First-principles data

[HSE06 hybrid DFT] GaF3 in R-3c: calculated band-gap energy = 7.75 eV; vs observed: band gap 9.8 eV
[HSE06 hybrid DFT] KSbF6 in P42/mcm: calculated band-gap energy = 7.74 eV
[r2SCAN meta-GGA] CdP2 in Pna21: calculated band-gap energy = 1.63 eV; vs observed: CdP2 (P43212): band gap 2.02 eV (single crystal, 293 K)
[G0W0 with spin-orbit coupling] monoclinic RbSbF4 in P21/m, monoclinic: calculated band-gap energy = 7.24 eV
[HSE06 hybrid DFT] tetragonal Bi2DyO4Br in P4/mmm, tetragonal (remark: 4f levels left out): calculated band-gap energy = 2.28 eV
[HSE06 hybrid DFT] rhombohedral Ba3B2S6 in R-3c, rhombohedral: calculated band-gap energy = 3.96 eV
[r2SCAN meta-GGA] CsNb3S6 in P1: calculated band-gap energy = 0.00 eV
[r2SCAN+rVV10] zinc-blende beryllium selenide in F-43m, cubic: calculated band-gap energy = 3.06 eV; vs observed: band gap 4.2 eV